With HSE12s, we obtain for LiCoIrSi (F4̄3m) (superlattice period 1 + 1) a volume of 10.9 Å³ per atom.
Calculations on ordered Hf₀.₅Ti₀.₅Cr₂ (F4̄3m) (superlattice period 1 + 1) with HISS yield a volume of 13.6 Å³ per atom.
With DFT-PBEsol, we obtain for MgPb2SnSe4 (C2/m) a volume of 25.9 Å³ per atom.
Calculations on CsAg₂IBrCl (Pmmn) (superlattice period 2 + 2) with DFT-PBEsol yield a volume of 34.0 Å³ per atom.
With DFT-r2SCAN, we obtain for Na₂Cu₂BrClI₂ (P3m1) (superlattice period 1 + 1) a volume of 29.8 Å³ per atom.
With rSCAN, we obtain for AlSe (Fm-3m) a volume of 20.0 Å³ per atom.
With SevenNet-l3i5 (machine-learned potential), we obtain for NbIn (R3̄m) a volume of 20.5 Å³ per atom.
Calculations on HfTaSi (Pnma) with PET-OMat-S (machine-learned potential) yield a volume of 17.7 Å³ per atom.
With DFT-PBEsol, we obtain for EuHCl (P4/nmm) a volume of 17.3 Å³ per atom.
Calculations on Li₂SiTe₃ (Imm2) with TPSS yield a volume of 29.8 Å³ per atom.
With DFT-r2SCAN, we obtain for Co2ZrGe2 (I4/mmm) a volume of 14.4 Å³ per atom.
With rev-vdW-DF2, we obtain for ZrSeS (P2/m) a volume of 23.8 Å³ per atom.
With BEEF-vdW, we obtain for Sn₃Pb₃SeSTe₄ (P1) (superlattice period 2 + 2) a volume of 33.8 Å³ per atom.
Calculations on HfTiAs (Cmm2) (superlattice period 2 + 2) with PET-OMAD-S (machine-learned potential) yield a volume of 17.2 Å³ per atom.
Calculations on AgAuAl₂ (P1̄) (superlattice period 2 + 2) with DFT-PBEsol yield a volume of 16.7 Å³ per atom.
Calculations on W₂RhCo (P4/mmm) with DFT-r2SCAN yield a volume of 13.8 Å³ per atom.
With PET-OMat-S (machine-learned potential), we obtain for TaTiNb₄Mo₆ (Cmmm) (superlattice period 1 + 1) a volume of 16.7 Å³ per atom.
Calculations on Ta₂Nb₂Mn₃Fe (Pmm2) (superlattice period 4 + 4) with PET-OMat-S (machine-learned potential) yield a volume of 14.4 Å³ per atom.
Calculations on Sr2InSi (Amm2) with PET-OMAD-S (machine-learned potential) yield a volume of 30.8 Å³ per atom.
Calculations on Hf₄Co₂NiPt (Pm) (superlattice period 1 + 1) with MACE-MPA-0 (machine-learned potential) yield a volume of 16.8 Å³ per atom.
Calculations on wurtzite ZnO (P63mc) with DFT-r2SCAN yield a volume of 11.8 Å³ per atom. Measurements on it find a volume of 11.90 Å³/atom (293 K, diffraction).
Calculations on ordered Ba₀.₅Sr₀.₅O₂ (P1̄) (superlattice period 2 + 2) with DFT-PBEsol (remark: doubtful: two programs disagree under PBEsol) yield a volume of 15.2 Å³ per atom.
Calculations on Mg₃Cd₃Se₂Te₄ (Cm) with DFT-PBEsol yield a volume of 31.1 Å³ per atom.
Calculations on Ti₄GeBCP (P3m1) (superlattice period 1 + 1) with DFT-r2SCAN yield a volume of 13.5 Å³ per atom.